Within PBEsol ΔSCF, scaled to measurement, Y2Be2SiO7 (P-421m) is found to have an estimated energy of the first Ce³⁺ 4f–5d absorption band of 3.26 eV.
Within r2SCAN+U ΔSCF, scaled to measurement, CaAl2O4 (P63) is found to have an estimated energy of the first Ce³⁺ 4f–5d absorption band of 3.69 eV.
Within r2SCAN+U ΔSCF, scaled to measurement, Li<sub>4</sub>Sr<sub>2</sub>CaSi<sub>2</sub>N<sub>6</sub> (Cm) is found to have an estimated energy of the first Ce³⁺ 4f–5d absorption band of 1.78 eV.
Within r2SCAN+U ΔSCF, scaled to measurement, CsRb<sub>2</sub>CaH<sub>5</sub> (Immm) is found to have an estimated energy of the first Ce³⁺ 4f–5d absorption band of 2.16 eV.